## F3HSi [No. 36], at 3 gigapascals
SOGGA results
theoretical smallest direct gap: 8.107 eV

## Ga3Al2P2Sb3 [R3m], -0.5% biaxial strain in the (0001) plane
DFT (PBEsol) results
theoretical smallest direct gap: 0.231 eV

## orthorhombic ZnGeN2 [Pna21], -1% uniaxial strain along [100]
r2SCAN meta-GGA results
theoretical smallest direct gap: 2.284 eV
experiment: unstrained ZnGeN2 (Pna21): band gap 3.4 eV (photoluminescence)

## AlGaIn2P4 [No. 6]
GW (G₀W₀@HSE06) results
theoretical smallest direct gap: 2.090 eV

## CdGa2Se2Te2 [C2], on the lattice of MgGa2Se2Te2
HSE06 hybrid DFT results
theoretical smallest direct gap: 1.946 eV

## CdMg4Te5 [No. 160]
PBE0+SOC results
theoretical smallest direct gap: 2.928 eV

## Li2NaS4Ta [No. 111], +4.5% (001) biaxial strain
evGW@r2SCAN results
theoretical smallest direct gap: 6.852 eV

## AlAsInP [No. 8]
MS2 results
theoretical smallest direct gap: 1.541 eV

## AgBC4N4 [P-43m], -2% uniaxial strain along [001]
HISS results
theoretical smallest direct gap: 6.776 eV

## Mg6ZnO7 [I4/mmm], +2.4% biaxial strain in the (110) plane, other dimensions held
DFT (PBEsol) results
theoretical smallest direct gap: 3.271 eV

## Tl2HSeBr [P21/m]
DFT (PBEsol) results
theoretical smallest direct gap: 1.442 eV

## Ba4CdTe5 [No. 139]
DD-RSH-CAM results
theoretical smallest direct gap: 1.829 eV

## LiPSr [No. 187], -2.4% (11-20) biaxial strain
r2SCAN meta-GGA results
theoretical smallest direct gap: 1.504 eV

## CdSeTe2Zn2 [No. 3], under uniaxial strain of +2.4% in the [010] direction
r2SCAN meta-GGA results
theoretical smallest direct gap: 0.799 eV

## Ba2TlTaO6 [Fm-3m], +0.8% uniaxial strain along [001]
r2SCAN meta-GGA results
theoretical smallest direct gap: 3.060 eV

## Mg3Zn4S7 [R3m]
TASK results
theoretical smallest direct gap: 4.062 eV

## BiBr6Fr [No. 148]
HSE06 hybrid DFT results
theoretical smallest direct gap: 1.360 eV

## AsB2Sb [No. 160]
DD-RSH-CAM results
theoretical smallest direct gap: 1.877 eV

## GaAlB2Sb4 [Pmm2]
PBE0+SOC results
theoretical smallest direct gap: 0.987 eV

## InAl2P3 [I-4m2], +2% biaxial strain in the (001) plane, other dimensions held
MS-B86bl results
theoretical smallest direct gap: 2.099 eV

## Al8CaCdO14 [No. 5], +1.5% axial strain along [010] at fixed cross-section
HSE06 hybrid DFT results
theoretical smallest direct gap: 5.039 eV

## BeCdS4Zn2 [No. 160], +1.5% (0001) biaxial strain
DSH results
theoretical smallest direct gap: 3.474 eV

## LuOPZn [No. 166], under uniaxial strain of -2.4% in the [1-100] direction
AM05 results
theoretical smallest direct gap: 0.862 eV

## antiperovskite NSbSr3, -2% (001) biaxial strain
HSE12s results
theoretical smallest direct gap: 0.807 eV
experiment: NSbSr3 (Pm-3m): optical gap 1.15 eV (at an unstated temperature, by diffuse reflectance, on a powder)